bismuth thioiodide (BiSI) [P4/nmm, #129]
functional: HSE
calculated band gap E_g: 0.85 eV
experimental value: BiSI (Pnma): band gap = 1.5 eV (powder, room-temperature diffuse reflectance)

Ba2GeI6 [P31m, #157]
functional: DD-r²SCANH with spin-orbit coupling
calculated band gap E_g: 3.58 eV